* triclinic C₄H₄GaI₃N₂ (space group P1̄, No. 2): PET-MAD-S 1.6+D3(BJ) (machine-learned potential) atomic volume 19.4 Å^3/atom [experiment: volume = 19.56 Å³/atom (123 K, diffraction)]